Simulation summary

Compound, Symmetry, System, expt., Method, Remark, Result
AsAuF6, Fm-3m, in the unit cell of SbAuF6, -, DFT (PBEsol), -, electron band mass 0.52 m₀
Y2Zn2Cu, C2/m, -, -, r2SCAN meta-GGA, -, enthalpy of formation -0.4 eV atom⁻¹
LuCuO2, R-3m, -, -, DFT (PBEsol), -, elastic stiffness c33 319.0 GPa; elastic stiffness c44 13.88 GPa; Poisson's ratio from the Hill-averaged bulk and shear moduli 0.373
ZnCd5S2Te4, P3m1, -, -, DFT (PBEsol), -, computed electronic band gap 0.2 eV
15R-ZnS, R3m, +4.5% biaxial strain in the (0001) plane, "unstrained ZnS (phase not stated): electron mass 0.27 m_e (300 K, zincblende and wurtzite not distinguished)", DFT-LDA, -, electron band mass 0.16 m₀
Hf2ReMn3, R-3m, -, -, r2SCAN meta-GGA, -, B_0 177 GPa
Ba2Tl2O5, Ima2, -, -, DFT (PBEsol), -, computed electronic band gap 0.0 eV
La2PtPd, Pmc21, -, -, DFT (PBEsol), -, enthalpy of formation -0.9 eV atom⁻¹
CO2, R-3c, -, "CO2 (Pa-3): volume 14.82 Å³/atom (150 K, diffraction)", DFT-LDA, -, mean atomic volume 12 Å³/atom
CaPtGe2, R-3m, -, -, MACE-MPA-0 (machine-learned potential), -, mean atomic volume 21 Å³/atom
InGa2BSb4, P-4m2, -, -, LAK, doubtful: it includes the strain energy of another functional's geometry, enthalpy of formation 0.0 eV atom⁻¹
ordered Mg0.4Cd0.6S0.6Se0.4, Imm2, "uniaxial strain ∥ [001]: +1%, transverse dimensions constant", -, PBEsol0, -, computed electronic band gap 2.9 eV
Fe4Ni3, I4/mmm, uniaxially strained by -1.2% along [001], -, PET-OMat-S (machine-learned potential), -, energy relative to the unstrained structure 0.887 meV per atom; applied uniaxial stress (σ > 0 for tension) -2.019 GPa
PtCo3Al4, P4/mmm, -, -, MACE-MPA-0 (machine-learned potential), -, VRH shear modulus G 81.22 GPa; Hill Young's modulus E_H 213.6 GPa; elastic stiffness c11 279.3 GPa; elastic stiffness c12 137.1 GPa; elastic stiffness c13 167.7 GPa; elastic stiffness c33 232.0 GPa
Ti2FeCoSb2, R3m, -, -, r2SCAN meta-GGA, doubtful, mean atomic volume 17 Å³/atom
BeZn3Te3S, R3m, -, -, TPSS, -, electron band mass 0.25 m₀
GdOH, R-3m, -1.5% biaxial strain in the (0001) plane, -, PBEsol+SOC, doubtful, electron band mass 6.98 m₀
Ti4W5, P-3m1, +2% biaxial strain in the (10-10) plane, -, HSE06 hybrid DFT, -, DOS within ~0.2 eV of E_F 0.938 states/eV per atom; energy relative to the unstrained structure 11.29 meV per atom; half-trace of the in-plane stress tensor (compression negative) 5.484 GPa
Co3PdGe4, C2/m, -, -, HSE06 hybrid DFT, -, computed electronic band gap 0.0 eV
Ni2CoAl4, R-3m, -, -, r2SCAN+rVV10, -, enthalpy of formation -0.1 eV atom⁻¹
TaCr6Ge6, P6/mmm, -, -, PET-OMat-S (machine-learned potential), -, minimum optical phonon frequency ω_min at the Γ point (imaginary modes negative) 63.43 cm⁻¹
Co3PtCu4, P2/m, -, -, r2SCAN meta-GGA, -, mean atomic volume 12 Å³/atom
RuCoNi2Si8, R-3m, uniaxially strained by -3% along [1-100], -, MACE-MPA-0 (machine-learned potential), -, energy relative to the unstrained structure 3.756 meV per atom; applied uniaxial stress (σ > 0 for tension) -2.949 GPa
Ni5GaP, P4/mmm, -, -, HSEsol, without LO-TO splitting, ω_max(Γ) 420 cm⁻¹